Q: What does AM05 give for SrCaO₂ (space group R3̄m)?
A: The computed smallest direct gap is 3.530 eV.

Q: What does DFT (r2SCAN) give for CsAg₃Se₂ (space group P3̄m1)?
A: The computed smallest direct gap is 2.497 eV.

Task: estimate the DFT (r2SCAN) result for B₂PAs (space group Pmc2₁) (under biaxial strain of +2.4% in the (001) plane).
Answer: computed smallest direct gap 1.179 eV

Task: estimate the DD-RSH-CAM+SOC result for Ba₂MgTe₂I₂ (space group I4/mmm).
Answer: computed smallest direct gap 2.406 eV

Q: What does DFT-PBEsol give for Na₂PbGeBr₆ (space group R3) (external pressure of 3 GPa)?
A: The computed smallest direct gap is 2.152 eV.

Q: What does GW (G0W0@r2SCAN) give for Ga₂AlAs₃ (space group C222₁)?
A: The computed smallest direct gap is 1.950 eV.

Q: What does rev-vdW-DF2 give for CdI2-type HfSe₂ ((0001) in-plane biaxial strain of +1.5%, no out-of-plane cell relaxation)?
A: The computed smallest direct gap is 1.379 eV.
Measurements on unstrained HfSe2 (1T, P-3m1) find a smallest direct gap of 2.02 eV (reflectivity).

Task: estimate the hybrid DFT (HSE06) result for In₂AlP₂Sb (space group P3m1) (remark: doubtful).
Answer: computed smallest direct gap 0.204 eV

Task: estimate the hybrid DFT (HSE06) result for Cu₂HgSiSeS₂Te (space group Cm) (-0.5% uniaxial deformation along [100]).
Answer: computed smallest direct gap 1.275 eV, energy relative to the unstrained cell 0.172 meV/atom and uniaxial stress, positive in tension -0.505 GPa

Q: What does r2SCAN+SOC give for InGa₅B₂P₈ (space group R3m) (lattice parameters set to InGa₅B₂As₈ values)?
A: The computed smallest direct gap is 0.180 eV.

Q: What does TPSS give for CsRbLi₄Cl₆ (space group C2/m)?
A: The computed smallest direct gap is 5.630 eV.

Task: estimate the MVS result for PbHg₄S₅ (space group Imm2).
Answer: computed smallest direct gap 1.603 eV

Task: estimate the evGW0@r2SCAN result for Ga₂AlP₂Sb (space group I4̄m2).
Answer: computed smallest direct gap 1.479 eV

Q: What does CAM-B3LYP give for Hf4TiS6Se4 (space group P3m1)?
A: The computed smallest direct gap is 3.447 eV.

Task: estimate the DSH result for InAl₃P₄ (space group P3m1).
Answer: computed smallest direct gap 2.642 eV

Q: What does hybrid DFT (HSE06) give for KNa₂LaI₆ (space group R3)?
A: The computed smallest direct gap is 4.635 eV.

Task: estimate the hybrid DFT (HSE06) result for MgSnN₂ (space group I4̄2d) (+1% uniaxial deformation along [100]).
Answer: computed smallest direct gap 2.165 eV
Measurements on unstrained MgSnN2 (alloy, Fm-3m) find a band gap of 2.3 eV.

Q: What does revM11 give for 1T-SnSe₂ (space group P3̄m1) (+3% uniaxial deformation along [112̄0])?
A: The computed smallest direct gap is 5.680 eV.
Experimentally, unstrained SnSe2 (CdI2 type, P-3m1) has a smallest direct gap of 1.62 eV (single crystal, 300 K, forbidden direct transitions, optical absorption edge).

Q: What does hybrid DFT (HSE06) give for MgAl2SnO6 (space group R3) (+1.5% biaxial strain in the (0001) plane, other dimensions held)?
A: The computed smallest direct gap is 4.987 eV.

Task: estimate the GW (G0W0@PBEsol) result for gamma-InSe (external pressure of 3 GPa).
Answer: computed smallest direct gap 1.109 eV
In the lab, InSe (rhombohedral, R3m) at ambient pressure shows a smallest direct gap of 1.35 eV.

Task: estimate the B3LYP result for PbCd3Se3Te (space group Pmm2).
Answer: computed smallest direct gap 2.714 eV

Q: What does vdW-DF2 give for Si₇C (space group I4̄2m)?
A: The computed smallest direct gap is 0.799 eV.

Task: estimate the hybrid DFT (HSE06) result for SnPb₃S₃Se (space group R3m).
Answer: computed smallest direct gap 0.549 eV and hole mass (harmonic mean over directions) 0.123 m_e

Q: What does hybrid DFT (HSE06) give for SrCaAg₄S₄ (space group C2/m) (lattice parameters set to BaCaAg₄S₄ values)?
A: The computed smallest direct gap is 1.730 eV.